When Tl2O3 (Ia-3) is measured, the volume is 14.65 Å³/atom (diffraction). According to revPBE, Tl2O3 (Ia-3) has a mean atomic volume of 16.0 Å^3/atom.

In the lab, Co2Al5 (P63/mmc) shows a formation enthalpy of -70 kcal/mol (hexagonal). According to revPBE, Co$_2$Al$_5$ (P6$_3$/mmc, No. 194) has an E$_{form}$ of -0.44 eV per atom.

Experiment gives BaTi5O11 (P21/c) a static permittivity of 42 (monoclinic, ceramic, microwave frequency). According to r2SCAN0, BaTi5O11 (P21/c) has a static dielectric constant of 41.1.

According to r2SCAN+D3, CaTe$_2$O$_5$ (P2$_1$/c, No. 14) has a cell parameter a of 9.386 angstrom, a b lattice parameter of 5.661 angstrom, a length of lattice vector c of 11.035 angstrom and a lattice parameter β of 115.12 °.

In the lab, GeSe (Pnma) shows a volume of 22.57 Å³/atom (diffraction). At the RPBE level, alpha-GeSe (Pnma) (remark: it relaxed far from the starting structure) shows a mean atomic volume of 36.8 Å^3/atom.

Experimentally, CrB2 (P6/mmm) has a = 2.973, c = 3.072 Å (powder, X-ray diffraction). At the r2SCAN0 level, AlB2-type CrB2 (P6/mmm) shows a cell parameter a of 2.981 angstrom and a length of lattice vector c of 3.100 angstrom.

According to r2SCAN0, Cs2CdGe3S8 (P212121) has an E$_{form}$ of -0.88 eV per atom.

In the lab, Fe2O3 (R-3c) shows an ordered moment of 4.9 μB (α, for Fe, 4.2 K). At the r2SCAN+rVV10 level, hematite (Fe$_2$O$_3$) shows a Fe spin magnetic moment m$_s$ of 3.69 Bohr magnetons.

Experiment gives Na2S (Fm-3m) a volume of 23.39 Å³/atom (diffraction). At the HSE06 hybrid DFT level, antifluorite Na2S (Fm-3m) shows a mean atomic volume of 23.1 Å^3/atom.

According to MS2, hexagonal ReB2 (P63/mmc) has an E$_{form}$ of -0.34 eV per atom.

In experiments on Sr2Co2O5 (Ima2), the volume is 13.36 Å³/atom (diffraction). At the BEEF-vdW level, Sr$_2$Co$_2$O$_5$ (Ima2, No. 46) shows a mean atomic volume of 13.6 Å^3/atom.

According to optB88-vdW, XA-type Fe$_2$CoSi has a mean atomic volume of 11.0 Å^3/atom.